1. L12 Zr₃Al: DFT (r2SCAN) highest phonon frequency 262 cm-1, mean phonon frequency 169 cm-1, Debye temperature of the mean phonon frequency 325 K, widest phonon gap 34 cm-1, zero point energy 31.5 meV/atom, isochoric specific heat at 298 K 0.312 J/(g K)
2. InAl₂Sb₃ (Cc), at T = 300 K: r2SCAN+rVV10 cubic forces at classical thermal displacements percent of harmonic 18, four phonon percent of heat carrying phonons scattering 14, tunnelling percent of conductivity 1
3. spinel CdCr₂O₄ (Fd-3m): hybrid DFT (HSE06) electronic permittivity 4.48, refractive index 2.12, birefringence 0.000, reflectance below the gap 0.128, electronic polarisability 10.3 Å³ per formula unit [expt.: electronic permittivity 4.6 (cubic spinel, single crystal, infrared reflectivity fit)]
4. GeIrTe (P21/c), at 600 K: DFT (r2SCAN) lattice thermal conductivity 9.1 W/(m K), isotopically pure lattice thermal conductivity 9.3 W/(m K), lattice thermal conductivity in 100 nm grains 5.8 W/(m K), lattice thermal diffusivity 4.6 mm²/s, isochoric heat capacity 2.01 MJ/(m³ K), heat capacity weighted anharmonic linewidth percent of frequency 0.68
5. Sr₂Mg₂P₃ (C2/m): DFT (r2SCAN) strongest infrared line 308 cm-1, strongest infrared line's intensity 612 km/mol, total infrared intensity 3305 km/mol, highest polar longitudinal frequency 381 cm-1
6. Dy2O2S (P-3m1): DFT (r2SCAN) rms displacement along one axis at 0 K (Dy) 0.029 Å, rms displacement along one axis at 0 K (O) 0.053 Å, rms displacement along one axis at 0 K (S) 0.048 Å
7. PdCrF₆ (P-1), at T = 600 K: r2SCAN+U frequency below which heat is carried (50%) 73 cm-1, frequency below which heat is carried (90%) 186 cm-1
8. α-tetragonal B: DFT (r2SCAN) (remark: has imaginary modes; without LO-TO splitting) top optical phonon 1015 cm⁻¹ [expt.: B (R-3m): highest zone-centre phonon 1185 cm⁻¹ (single crystal, Raman)]
9. BaLaCuSe₃ (Cmcm), electrons: r2SCAN + SOC Seebeck coefficient at 900 K (doping 1e+18 per cm³) -586 μV/K, Seebeck coefficient at 900 K (doping 1e+19 per cm³) -388 μV/K, Seebeck coefficient at 900 K (doping 1e+20 per cm³) -199 μV/K, Seebeck coefficient at 900 K (doping 1e+21 per cm³) -59 μV/K
10. CaRh2Ge2 (I4/mmm): DFT (r2SCAN) electron phonon coupling lambda 0.21, three lowest branches share of lambda 36 %, superconducting temperature 0.00 K, superconducting temperature anisotropic 0.00 K, Sommerfeld coefficient with phonon enhancement 3.8 mJ/(K² mol of formula units), states of both spins at Fermi level 0.27 per eV per atom
11. MgCrBO4 (Pnma), at 300 K: r2SCAN+U median speed (heat carriers along the best direction) 4.1 km/s, median lifetime (heat carriers along the best direction) 9.8 ps
12. La₃YSc₄O₁₂ (Pm), electrons: HSE06 + SOC Seebeck coefficient at 300 K (doping 1e+18 per cm³) -570 μV/K, Seebeck coefficient at 300 K (doping 1e+19 per cm³) -372 μV/K, Seebeck coefficient at 300 K (doping 1e+20 per cm³) -185 μV/K, Seebeck coefficient at 300 K (doping 1e+21 per cm³) -57 μV/K
13. itsiite (Ba₂CaSi₄B₂O₁₄), electrons: HSE06 + SOC Seebeck coefficient at 600 K (doping 1e+18 per cm³) -503 μV/K, Seebeck coefficient at 600 K (doping 1e+19 per cm³) -307 μV/K, Seebeck coefficient at 600 K (doping 1e+20 per cm³) -131 μV/K
14. Cu2NiO4 (C2/m): r2SCAN+U (remark: has imaginary modes) most imaginary phonon frequency -103 cm-1, highest phonon frequency 706 cm-1, highest longitudinal phonon frequency at gamma 695 cm-1
15. RbAlSe₂ (Fddd): r2SCAN+rVV10 rms displacement along one axis at 298 K (Rb) 0.182 Å, rms displacement along one axis at 298 K (Al) 0.133 Å, rms displacement along one axis at 298 K (Se) 0.150 Å
16. NaYS2 (R-3m), at 600 K: DFT (r2SCAN) cubic forces at classical thermal displacements percent of harmonic 28, four phonon percent of heat carrying phonons scattering 19, tunnelling percent of conductivity 7
17. olivine LiFePO₄: r2SCAN+U isochoric specific heat at 298 K 0.757 J/(g K)
18. Ba₂CaMoO₆ (Fm-3m), holes: HSE06 + SOC Seebeck coefficient at 300 K (doping 1e+18 per cm³) 755 μV/K, Seebeck coefficient at 300 K (doping 1e+19 per cm³) 557 μV/K, Seebeck coefficient at 300 K (doping 1e+20 per cm³) 360 μV/K, Seebeck coefficient at 300 K (doping 1e+21 per cm³) 173 μV/K
19. Ba₂InSbS₅ (Cmc2₁): HSE06 + SOC undoped Seebeck coefficient with scattering by density of states (900 K) -268 μV/K
20. Na₇Al₃O₈ (P-1), electrons: HSE06 + SOC Seebeck coefficient at 600 K (doping 1e+18 per cm³) -477 μV/K, Seebeck coefficient at 600 K (doping 1e+19 per cm³) -282 μV/K, Seebeck coefficient at 600 K (doping 1e+20 per cm³) -113 μV/K
21. TaNbO5 (Cc), holes: HSE06 + SOC Seebeck coefficient at 600 K (doping 1e+18 per cm³) 756 μV/K, Seebeck coefficient at 600 K (doping 1e+19 per cm³) 558 μV/K, Seebeck coefficient at 600 K (doping 1e+20 per cm³) 362 μV/K, Seebeck coefficient at 600 K (doping 1e+21 per cm³) 183 μV/K
22. CsMnP₄O₁₂ (P2₁): r2SCAN+U and HSE06 electronic permittivity 2.58, ionic permittivity 3.36, refractive index 1.61, birefringence 0.051, reflectance below the gap 0.054, electronic polarisability 21.4 Å³ per formula unit
23. NaI₃O₈ (P-4): DFT (r2SCAN) (remark: signs depend on the cell's orientation) piezoelectric stress coefficient (e14) -0.57 C/m², piezoelectric stress coefficient (e15) -0.22 C/m², piezoelectric stress coefficient (e31) -0.50 C/m², piezoelectric stress coefficient (e36) -0.36 C/m²
24. Sr₃Ga₃Ge₂NbO₁₄ (P321): DFT (r2SCAN) (remark: signs depend on the cell's orientation) second-harmonic coefficient (d11) -1.14 pm/V
25. alpha-Cu₃(AsO₄)₂ (P2₁/c): hybrid DFT (HSE06) electronic permittivity 3.72, refractive index 1.93, birefringence 0.083, reflectance below the gap 0.100, electronic polarisability 16.8 Å³ per formula unit [expt.: refractive index 1.9 (lammerite, at 589 nm)]
26. Ca₂Ru₂O₇ (Ima2): DFT (r2SCAN) rms displacement at 298 K (O, a) 0.090 Å, rms displacement at 298 K (O, b) 0.091 Å, rms displacement at 298 K (O, c) 0.080 Å
27. Ba₂InGaSe₅ (Cmc2₁), at T = 300 K: r2SCAN+rVV10 median speed (heat carriers along the worst direction) 1.7 km/s, median lifetime (heat carriers along the worst direction) 13 ps
28. SrAsF₅ (Pbcm): DFT (r2SCAN) vibrational free energy (50 K) 44 meV/atom, vibrational free energy (100 K) 41 meV/atom, vibrational free energy (200 K) 26 meV/atom, vibrational free energy (298 K) 1 meV/atom, vibrational free energy (600 K) -115 meV/atom, vibrational free energy (1000 K) -327 meV/atom
29. In₄P₆N₁₂S (Cm): DFT (r2SCAN) energy of formation -0.43 eV per atom
30. Heusler Co₂TiGa: DFT (r2SCAN) strongest Raman line 232 cm-1
31. Ba₃Hf₂TiO₉ (P-3m1), electrons: r2SCAN + SOC Seebeck coefficient at 900 K (doping 1e+18 per cm³) -771 μV/K, Seebeck coefficient at 900 K (doping 1e+19 per cm³) -572 μV/K, Seebeck coefficient at 900 K (doping 1e+20 per cm³) -375 μV/K, Seebeck coefficient at 900 K (doping 1e+21 per cm³) -183 μV/K
32. Ba2PrSbO6 (R-3): DFT (r2SCAN) (remark: 4f levels left out) energy above hull 0.0 meV/atom, density 6.57 g/cm³, formation energy with spin-orbit coupling -2.824 eV/atom [expt.: Ba2PrSbO6 (Fm-3m): density 6.676 g/cm³]